Within r2SCAN+rVV10, monoclinic Ra19In9N9 (C2/m, No. 12) is found to have a formation energy of -0.49 eV per atom. rhombohedral ZrSn(BO3)2 (R-3, No. 148) was studied in r2SCAN+rVV10, where its formation energy equals -2.66 eV per atom. Mn2Ti3O8 (C2/m) was studied in r2SCAN+U+rVV10, where its formation energy equals -2.91 eV per atom. orthorhombic La3AlSe6 (Cmc2_1, No. 36) was studied in DFT-r2SCAN, where its formation energy equals -2.03 eV per atom. Hf4ZnN2 (R-3m) was studied in r2SCAN+rVV10, where its formation energy equals -1.24 eV per atom. Within r2SCAN+rVV10, orthorhombic distrontium silicide (Pnma, No. 62) is found to have a formation energy of -0.48 eV per atom. In experiments on it, the formation enthalpy is -119.1 kJ/mol, or -0.4115 eV/atom (powder, 298 K, Knudsen effusion mass spectrometry and weight loss). Sm2CuMnO6 (P21/c) was studied in DFT-HSE06, where its formation energy equals -2.49 eV per atom. hexagonal titanium monosulphide (TiS) (P-6m2, No. 187) was studied in DFT (LDA), where its formation energy equals -1.72 eV per atom. Experiment gives TiS (P63/mmc) a formation enthalpy of -269.8 kJ/mol, or -1.398 eV/atom (thermochemical tables of Kubaschewski et al.). La8InGa7O24 (P-1) was studied in DFT-HSE06, where its formation energy equals -2.76 eV per atom. Within r2SCAN+U+rVV10, trigonal Ti2GeO6 (P-31m, No. 162) is found to have a formation energy of -2.72 eV per atom. tetragonal Ag2InBO4 (I-4, No. 82) was studied in DFT-r2SCAN, where its formation energy equals -1.32 eV per atom. Within DFT-r2SCAN, rhombohedral Pd2Ag3 (R-3m, No. 166) is found to have a formation energy of -0.07 eV per atom. hexagonal In4Se3S (P6_3mc, No. 186) was studied in r2SCAN+rVV10, where its formation energy equals -0.66 eV per atom. orthorhombic indium(II) selenide (InSe) (Pnnm, No. 58) was studied in r2SCAN+rVV10, where its formation energy equals -0.64 eV per atom. When InSe (phase not stated) is measured, the formation enthalpy is -28 kcal/mol (298 K). Within DFT-r2SCAN, trigonal Hf2TaC3 (P-3m1, No. 164) is found to have a formation energy of -0.99 eV per atom. thortveitite-type cadmium diarsenate was studied in r2SCAN+rVV10, where its formation energy equals -1.45 eV per atom. Within DFT-HSE06, monoclinic dicobalt diphosphate (Co2P2O7) (P2_1/c, No. 14) is found to have a formation energy of -2.11 eV per atom. Y5Al3 (P63/mcm) was studied in r2SCAN+rVV10, where its formation energy equals -0.33 eV per atom. Within DFT-r2SCAN, AcPt2Al (Pnma) is found to have a formation energy of -1.23 eV per atom. rhombohedral Y2CoNi5 (R3m, No. 160) was studied in DFT-r2SCAN, where its formation energy equals -0.28 eV per atom. Within DFT-r2SCAN, SmTiGe (I4/mmm) (no spin) is found to have a formation energy of -0.70 eV per atom. hexagonal Ti4AgGaC2 (P6_3/mmc, No. 194) was studied in DFT-r2SCAN, where its formation energy equals -0.69 eV per atom. tetragonal Fe3Co4Si (I-4m2, No. 119) was studied in DFT-r2SCAN, where its formation energy equals -0.16 eV per atom. monoclinic Ni8Si2P (C2/m, No. 12) was studied in DFT-r2SCAN, where its formation energy equals -0.43 eV per atom.